First-principles data

r2SCAN+rVV10 predicts that Na<sub>2</sub>SnP<sub>2</sub> in No. 62 has a formation energy from the elements of -0.36 eV per atom.

r2SCAN+rVV10 gives SrZnCl4 in I41/a a formation energy from the elements of -2.19 eV per atom.

DFT (r2SCAN) predicts that NdNiIn2 in Cmcm has a formation energy from the elements of -0.52 eV per atom.

DFT (r2SCAN) gives Pd<sub>3</sub>Tl in No. 139 a formation energy from the elements of -0.23 eV per atom.

DFT (r2SCAN) predicts that KBaScGe<sub>2</sub>O<sub>7</sub> in No. 9 has a formation energy from the elements of -2.58 eV per atom.

r2SCAN+rVV10 gives AgZn<sub>2</sub>AlSe<sub>4</sub> in No. 121 a formation energy from the elements of -0.76 eV per atom.

DFT (r2SCAN) gives PdPtSi<sub>3</sub> in No. 186 a formation energy from the elements of -0.40 eV per atom.

DFT (PBEsol) gives Nb5Ga3 in I4/mcm a formation energy from the elements of -0.37 eV per atom. In the lab, it shows a formation enthalpy of -212 kJ/mol (give or take 0.018, by direct synthesis calorimetry).